BeCu2GeS4 (space group #121) by HSE06 → calculated bandgap energy 1.71 eV
Ti4NbWAl6 (space group #12) by HISS → calculated bandgap energy 0.00 eV
PtCdAgZn (space group #99), in the PtAuAgZn lattice by vdW-DF3-opt2 → calculated bandgap energy 0.00 eV
GeSn3S7Se (space group #156) by TPSS → calculated bandgap energy 0.18 eV
InAl2N3 (space group #164), ε = +3% along [1-100], all other strain components zero by B3LYP → calculated bandgap energy 3.80 eV
LiTiRhPb (space group #216), +1% axial strain in the [001] direction by AM05 → calculated bandgap energy 1.02 eV
NaAgCdGeSe4 (space group #82), -0.5% axial strain in the [100] direction by GW (G₀W₀@HSE06) → calculated bandgap energy 2.23 eV
Sr2CuZnO4 (space group #123), (001) plane strained biaxially by +2%, remaining dimensions unchanged by PBEsol → calculated bandgap energy 0.00 eV
LaLuScCd3 (space group #139) by HISS → calculated bandgap energy 0.00 eV
ScZrW4 (space group #216) by HSE06 → calculated bandgap energy 0.00 eV
Mg8SeSTe6 (space group #6) by r²SCAN+D3(BJ) → calculated bandgap energy 3.14 eV
MgAlPSe (space group #160) by TPSS → calculated bandgap energy 2.34 eV
Mg2In3AlO8 (space group R-3m) by HSE06 → calculated bandgap energy 3.78 eV
VNbC (space group #160) by SCAN → calculated bandgap energy 0.00 eV
NaY2AgSe4 (space group P2/m), -3% uniaxial strain along [010] by r²SCAN0 → calculated bandgap energy 3.25 eV
BaTeO3 (space group #11) by r2SCAN → calculated bandgap energy 3.10 eV [expt.: optical gap 3.8 eV (from a Tauc plot for direct transitions, at an unstated temperature, by diffuse reflectance, on a powder)]